Computed values

When ordered Zn₀.₅Cd₀.₅Ge₀.₅Si₀.₅As₂ in I4̄ is calculated with DFT-r2SCAN, the V/N is 23.3 A^3/atom.

When ordered Cd₀.₅Hg₀.₅S₀.₂₅Se₀.₇₅ in P3m1 is calculated with DFT-HSE06, the V/N is 28.4 A^3/atom.

When indium monoantimonide (+2.4% axial strain in the [110] direction) is calculated with HISS+SOC, the V/N is 34.7 A^3/atom. Experiment gives unstrained InSb (F-43m) a volume of 34.12 Å³/atom (diffraction).

When ordered Cd₀.₇₅Hg₀.₂₅Se in P4̄3m is calculated with DFT-r2SCAN, the V/N is 29.0 A^3/atom.

When ordered Al₀.₇₅In₀.₂₅O in Amm2 is calculated with DFT-PBEsol, the V/N is 14.0 A^3/atom.

When Ru₂CuAl in Fm3̄m is calculated with DFT-PBEsol, the V/N is 12.8 A^3/atom.

We ran DFT-PBEsol on barium aluminum tantalate in Fm3̄m and found that its V/N is 12.5 A^3/atom.

We ran TM on Mg3Y in Pm-3m and found that its V/N is 24.7 A^3/atom.

When KLi₄NBr₂ in R3̄m is calculated with PBE0-1/3, the V/N is 18.1 A^3/atom.

When Cd4Zn2Se3STe2 in C2 is calculated with DFT (LDA), the V/N is 26.7 A^3/atom.

We ran DFT-r2SCAN on GaAl4P2N3 in C2 and found that its V/N is 13.8 A^3/atom.

When Zr₂LiS₄ in P2/m is calculated with DFT-PBEsol, the V/N is 19.7 A^3/atom.

When Ag₂TlPO₄ in I4̄2m is calculated with SevenNet-l3i5+D3(BJ) (machine-learned potential), the V/N is 15.1 A^3/atom.

When RhCoP in F4̄3m is calculated with HSE12s, the V/N is 12.3 A^3/atom.

We ran DFT-HSE06 on MgTi2Au3 in P4/mmm and found that its V/N is 17.2 A^3/atom.

When ordered AlTe₀.₇₅S₀.₂₅ in Cm is calculated with PET-MAD-S 1.6+D3(BJ) (machine-learned potential), the V/N is 29.0 A^3/atom.

We ran r2SCAN+SOC on AlAu₂Cu₉ in P3̄m1 and found that its V/N is 12.7 A^3/atom.

We ran DFT-r2SCAN on HfV₂N in P4/nmm and found that its V/N is 12.7 A^3/atom.

We ran DFT-HSE06 on ordered CaCuSi₀.₅Ge₀.₅ in P6̄m2 (remark: doubtful: it relaxed to a cell whose proportions differ from the given one's by over 8%) and found that its V/N is 21.0 A^3/atom.

When Ba₂Cu₃S₅ in Cmmm is calculated with N12, the V/N is 23.2 A^3/atom.

When IrCu₃ in Pmm2 is calculated with DFT-r2SCAN, the V/N is 12.4 A^3/atom.

We ran PET-OMat-S (machine-learned potential) on Na₂LiAgBe₄Sb₄ in C2/m and found that its V/N is 20.7 A^3/atom.

We ran DFT (LDA) on RbGaBiH in P3m1 and found that its V/N is 25.6 A^3/atom.

We ran SCAN on In₂CS in P4̄m2 and found that its V/N is 20.6 A^3/atom.